We ran rigid-ion Morse (force field) on ordered Ge$_{0.75}$Si$_{0.25}$O$_2$ (space group P2, no. 3) (+1.5% [100] uniaxial strain) and found that its energy relative to the unstrained cell is 2.396 meV/atom and its uniaxial stress, positive in tension is 5.616 GPa.

We ran rVV10 on CdS$_2$Sn (space group P4/mmm, no. 123) and found that its energy of formation is -0.60 eV per atom.

When Ga$_2$LiNi (space group Fm$\bar{3}$m, no. 225) (using the LiPtGa$_2$ cell parameters) is calculated with DFT (PBEsol) (remark: without LO-TO splitting), the top optical phonon is 362 cm⁻¹.

We ran MACE-MPA-0 (machine-learned potential) on Cl$_4$La$_3$O$_4$Y (space group I4mm, no. 107) (remark: without LO-TO splitting) and found that its top optical phonon is 510 cm⁻¹.

We ran DFT (PBEsol) on Al$_2$GaN$_4$Y (space group C2/m, no. 12) and found that its static permittivity is 65.4.

We ran DFT-LDA on CoNiP$_2$ (space group P4/mmm, no. 123) and found that its energy of formation is -0.17 eV per atom.

We ran PW91 on Bi$_2$CdO$_6$ (space group P4$_2$/mnm, no. 136) (remark: doubtful: it includes the strain energy of another functional's geometry) and found that its energy of formation is -0.93 eV per atom.

We ran r²SCAN+SOC on PbS$_2$Sn (space group R$\bar{3}$m, no. 166) and found that its volume is 25.4 Å³ per atom.

We ran r²SCAN+D3(BJ) on LiZnN (space group F-43m) (-0.8% biaxial strain in the (110) plane) and found that its computed band gap is 1.12 eV. Experimentally, unstrained LiZnN (F-43m) has a band gap of 1.98 eV (photoacoustic spectroscopy).

When Ge$_2$S$_5$SbSc (space group P3m1, no. 156) is calculated with GLLB-SC, the hole mass (harmonic mean over directions) is 0.671 m_e.

When CNTa$_2$ (space group P4/nmm, no. 129) is calculated with WC, the density of states within about 0.2 eV of the Fermi level is 0.344 states/eV per atom.

We ran PBE+U on ordered Na$_{1.5}$Li$_{0.5}$VO$_3$ (space group C2/c, no. 15) and found that its net moment is 0.17 μB per atom.

We ran DFT (PBE) on GeSiTaZr (space group Pmmm, no. 47) (using the TiTaSiGe cell parameters) and found that its density of states within about 0.2 eV of the Fermi level is 0.420 states/eV per atom.

We ran r2SCAN meta-GGA on cubic perovskite F$_3$KNi (ε$_{biax}$ = +1.5% in the (001) plane) and found that its computed band gap is 3.19 eV. Measurements on unstrained F3KNi (cubic perovskite, Pm-3m) find a band gap of 6.2 eV (approximate value).

We ran GFN1-xTB (tight binding) on an ultrathin sheet of NbSSe$_3$W and found that its density of states within about 0.2 eV of the Fermi level is 0.720 states/eV per atom.

We ran DFT-LDA on AlAsGaN (space group R3m, no. 160) and found that its volume is 16.1 Å³ per atom.

We ran DFT (PBE) on fcc Al (starting from the I4/mmm structure) and found that its volume is 16.4 Å³ per atom. Experimentally, it has a volume of 16.60 Å³/atom (diffraction).

We ran DFT (PBE) on AlInO$_3$ (space group P6$_3$/mmc, no. 194) (pressurized to 9 GPa) and found that its volume is 10.8 Å³ per atom.

When Al$_2$CS (space group R3m, no. 160) (ε$_{biax}$ = -3.6% in the (0001) plane) is calculated with HSE06@PBE, the computed band gap is 1.53 eV.

We ran r²SCAN+D3(BJ) on TaMo2ReS8 (space group Pmm2) (-0.5% biaxial strain in the (010) plane) and found that its lattice constant a is 3.220 Å, its lattice constant b is 11.97 Å, its lattice constant c is 5.530 Å, its density is 6.352 g/cm³, its mean distance to the nearest neighbour is 2.398 Å and its shortest distance from S to its first shell of neighbours is 2.378 Å.

When AlCo (space group C2/m, no. 12) (spin-polarized, FM) is calculated with DFT (PBEsol) (remark: doubtful: it includes the strain energy of another functional's geometry), the energy of formation is -0.33 eV per atom. Experimentally, AlCo (Pm-3m) has a formation enthalpy of -110 kJ/mol.

We ran HSE06@PBE on AgCl$_2$Na (space group P$\bar{3}$m1, no. 164) (biaxially strained by -2.25% in the (0001) plane, cell otherwise fixed) and found that its computed smallest direct gap is 3.151 eV.

We ran DFT (PBEsol) on an ultrathin sheet of CrF$_6$V and found that its net moment is 0.62 μB per atom.

When Ni (space group Fm$\bar{3}$m, no. 225) is calculated with RPBE, the net moment is 0.66 μB per atom. In experiments on it, the saturation moment per atom is 0.6 μB (bulk).

When AuNi$_2$Sn (space group Fm$\bar{3}$m, no. 225) is calculated with DFT (PBE), the density of states within about 0.2 eV of the Fermi level is 0.522 states/eV per atom and the mean Fermi velocity is 6.756 10⁵ m/s.

When AlGaNSb (space group Pmm2, no. 25) is calculated with DFT (PBE), the volume is 19.1 Å³ per atom.

When Cr$_2$InO$_6$Sb (space group R3, no. 146) is calculated with PBE+U, the lattice constant a is 5.446 Å and the lattice constant c is 13.87 Å.

When HfN$_3$TiV (space group P$\bar{3}$m1, no. 164) (using the HfTiNbN$_3$ cell parameters) is calculated with optB88-vdW, the computed band gap is 0.00 eV.

When CoFeNi2 (space group P4mm) (+2% uniaxial strain along [001]) is calculated with DFT (PBE), the computed band gap is 0.00 eV.

We ran DFT (PBEsol) on cubic BaF$_2$ and found that its lowest optical phonon at the zone centre (negative if imaginary) is 182.0 cm⁻¹, its mean electronic relative permittivity is 2.416, its long-wavelength refractive index (mean over directions) is 1.554 and its birefringence (extraordinary less ordinary index) is 0.000. In experiments on BaF2 (Fm-3m), the electronic permittivity is 2.16 and the refractive index is 1.47 (transparent region).

When CaCdSSe (space group Pmm2, no. 25) is calculated with DFT (PBE), the lowest optical phonon at the zone centre (negative if imaginary) is 50.75 cm⁻¹, the mean electronic relative permittivity is 4.980 and the long-wavelength refractive index (mean over directions) is 2.232.

We ran PBE+U on CrCsF$_5$ (space group Pmc2$_1$, no. 26) and found that its largest spin moment on one atom is 2.020 μB.